First-principles data

Formula & Space group & lab value & Functional & Volume per atom [A^3/atom] \\
\hline
Nb6WFe & Amm2 & - & PET-OMat-S (machine-learned potential) & 17 \\
ZrNi2Sn & P63/mmc & ZrNi2Sn (Fm-3m): volume 15.45 Å³/atom (diffraction) & PBEsol & 16 \\